Simulation summary

formula & space group & case & experimental value & method & remark & result \\
\hline
Mg3Cd & - & (0001) film, about 10 Å thick, with Au for the outermost Cd & - & WC & doubtful & DOS within ~0.2 eV of E_F 0.394 states/eV per atom \\
epsilon-Hf3N2 & - & - & - & DFT (PBEsol) & - & DOS within ~0.2 eV of E_F 0.341 states/eV per atom \\
indium & - & (110) slab, thickness ≈ 15 Å, Sb substituted for the outermost In & - & DFT-LDA & - & DOS within ~0.2 eV of E_F 0.583 states/eV per atom \\
NaZnSb & P4/nmm & (100) surface, 11.2 Å film & - & DFT (PBE) & - & DOS within ~0.2 eV of E_F 0.073 states/eV per atom \\
1T-titanium diselenide & - & two-dimensional structure, 4 monolayers & - & DFT (PBE) & - & DOS within ~0.2 eV of E_F 0.302 states/eV per atom \\
tantalum nitride & P63/mmc, #194 & (10-10) surface plane, slab thickness = 10.1 Å & - & DFT (r2SCAN) & - & DOS within ~0.2 eV of E_F 0.266 states/eV per atom \\
NiAs-type nickel(II) telluride & - & (11-20) surface plane, slab thickness = 7.9 Å & - & DFT (PBE) & - & DOS within ~0.2 eV of E_F 0.633 states/eV per atom \\
VTi2N3 & I4/mmm, #139 & (110) surface plane, slab thickness = 8.3 Å & - & r2SCAN+rVV10 & - & DOS within ~0.2 eV of E_F 0.490 states/eV per atom \\
PdPtFe2 & Pmmm, #47 & (110) surface plane, slab thickness = 8.7 Å & - & DFT (PBE) & - & DOS within ~0.2 eV of E_F 0.867 states/eV per atom; spin polarisation near the Fermi level -62.95 %; maximum site-projected spin moment 3.074 μ_B \\
Fe2CoNi & Pmmm & - & - & DFT-LDA & - & DOS within ~0.2 eV of E_F 1.254 states/eV per atom; average v_F 2.556 10⁵ m/s; spin polarisation near the Fermi level -14.06 %; maximum site-projected spin moment 2.357 μ_B \\
ordered W0.5Mo0.5GeSi & C2/m, #12 & (100) surface plane, slab thickness = 16.2 Å & - & DFT (PBE) & - & DOS within ~0.2 eV of E_F 0.486 states/eV per atom \\
ScYCl2 & P2/m, #10 & - & - & PBE+D3(BJ) & - & DOS within ~0.2 eV of E_F 1.111 states/eV per atom \\
TaNb3 & Fm-3m & - & - & DFT (PBEsol) & - & DOS within ~0.2 eV of E_F 1.443 states/eV per atom; average v_F 5.280 10⁵ m/s \\
ordered PtGe0.5Si0.5 & Pmn21, #31 & (100) surface plane, slab thickness = 3.7 Å & - & DFT (PBE) & - & DOS within ~0.2 eV of E_F 0.498 states/eV per atom \\
TaHfC2 & P4/mmm, #123 & - & TaHfC2 (alloy, Fm-3m): Young's modulus = 549 GPa (95.7% dense) & DFT (PBEsol) & - & DOS within ~0.2 eV of E_F 0.268 states/eV per atom; average v_F 8.021 10⁵ m/s; isotropic shear modulus μ (Hill approximation) 217.3 GPa; aggregate Young's modulus Y (VRH) 525.4 GPa; second-order elastic constant C11 575.5 GPa; second-order elastic constant C12 204.6 GPa \\
MoN & P63/mmc & - & - & DFT (PBE) & - & DOS within ~0.2 eV of E_F 0.398 states/eV per atom \\